{"formula": "yttrium pentaphosphate", "sg": "Pnma", "xc": "r2SCAN", "ion-clamped dielectric constant (r²SCAN)": 2.61}
{"formula": "O5Sc2Ti", "sg": "Cmc21", "xc": "r2SCAN", "ion-clamped dielectric constant (r²SCAN)": 4.39}
{"formula": "As4Ge2Sr3", "sg": "P21/c", "xc": "r2SCAN", "ion-clamped dielectric constant (r²SCAN)": 9.73}
{"formula": "BaHgS2", "sg": "Pmc21", "xc": "r2SCAN", "ion-clamped dielectric constant (r²SCAN)": 5.97}
{"formula": "Cu2C6N5H4Br", "sg": "Cc", "xc": "r2SCAN", "ion-clamped dielectric constant (r²SCAN)": 4.36}
{"formula": "K2Se4Zn3", "sg": "Ibam", "xc": "r2SCAN", "ion-clamped dielectric constant (r²SCAN)": 4.74}
{"formula": "RbPbI3", "sg": "Pnma", "xc": "r2SCAN", "ion-clamped dielectric constant (r²SCAN)": 4.78, "measured": "RbPbI3 (Pnma): electronic permittivity = 4.82 (film, refractive index from interference)"}
{"formula": "Y2GeO5", "sg": "C2/c", "xc": "r2SCAN", "ion-clamped dielectric constant (r²SCAN)": 3.46}